Simulation summary

[DFT (r2SCAN)] orthorhombic O3S3W2 (Cmm2) (remark: doubtful: it includes the strain energy of another functional's geometry): heat of formation = -1.17 eV atom⁻¹
[DFT-PBEsol] hexagonal HfO9Si3Sr (P-6c2): heat of formation = -3.14 eV atom⁻¹
[PBE+U] RbFeSnO4 (P31c): heat of formation = -1.84 eV atom⁻¹
[DFT (r2SCAN)] tetragonal Ba2O6PbZr (P4/mmm): heat of formation = -2.75 eV atom⁻¹
[PET-OMat-S (machine-learned potential)] TaAs2 (I4/mmm) (remark: doubtful: it includes the strain energy of another functional's geometry): heat of formation = -0.22 eV atom⁻¹
[DFT-PBE] orthorhombic AlAs7Ga4In2 (Imm2) (remark: doubtful: it includes the strain energy of another functional's geometry): heat of formation = -0.30 eV atom⁻¹
[PET-OMAD-S (machine-learned potential)] orthorhombic Ag5CdPb2 (Pmm2): heat of formation = 0.05 eV atom⁻¹
[DFT-PBEsol] AgGaSeTe (P3m1): heat of formation = -0.23 eV atom⁻¹
[DFT-PBEsol] tetragonal N11Si6Y3 (P4bm): heat of formation = -1.48 eV atom⁻¹
[SCAN] 1T-HfSe2 (P-3m1) (remark: doubtful: it includes the strain energy of another functional's geometry): heat of formation = -1.47 eV atom⁻¹
[DFT (LDA)] ScYAlN3 (Imm2): heat of formation = -1.86 eV atom⁻¹
[DFT (LDA)] monoclinic MnOPdSe (Cm): heat of formation = -0.67 eV atom⁻¹
[DFT-PBE] orthorhombic MnO4Pb (Cmmm): heat of formation = -1.16 eV atom⁻¹
[optB86b-vdW] BaSe2SnTe, nanosheet (remark: doubtful: it includes the strain energy of another functional's geometry): heat of formation = -0.54 eV atom⁻¹
[PET-MAD-S 1.6+D3(BJ) (machine-learned potential)] orthorhombic calcium fluoride (CaF2) (Pmc21): heat of formation = -4.10 eV atom⁻¹ [experiment: CaF2 (fluorite, Fm-3m): formation enthalpy -1228 kJ/mol (298.15 K)]
[SCAN] monoclinic Nb3Se8Ta (P2/m) (remark: doubtful: it includes the strain energy of another functional's geometry): heat of formation = -0.69 eV atom⁻¹
[LAK] orthorhombic BaO6PbSn2 (Amm2) (remark: doubtful: it includes the strain energy of another functional's geometry): heat of formation = -2.10 eV atom⁻¹
[r2SCAN+rVV10] trigonal AlBN2 (P3m1): heat of formation = -1.21 eV atom⁻¹
[PBE+U] orthorhombic MnNa2NiO3 (P212121): heat of formation = -1.54 eV atom⁻¹
[SevenNet-0 (machine-learned potential)] orthorhombic CoCu2Ni (Imm2): heat of formation = 0.09 eV atom⁻¹
[DFT (LDA)] monoclinic Ge3O8W (C2): heat of formation = -1.68 eV atom⁻¹
[DFT-PBEsol] rhombohedral rubidium hexafluorobromate (RbBrF6) (R-3): heat of formation = -1.61 eV atom⁻¹
[PBE+U] HoMnBO4 (Pmc21): heat of formation = -3.07 eV atom⁻¹
[DFT-PBE] B2 TiRu (Pm-3m): heat of formation = -0.74 eV atom⁻¹ [experiment: formation enthalpy -154 kJ/mol (calorimetry)]